Computed values

NaCl-type LaSe | PBEsol | electron-phonon coupling constant λ: 0.372 | electrons' mean free path at 300 K: 6.806 nm [measured: electron–phonon coupling constant 0.42 (by McMillan's formula, quoted in Table S2 with specific-heat data)]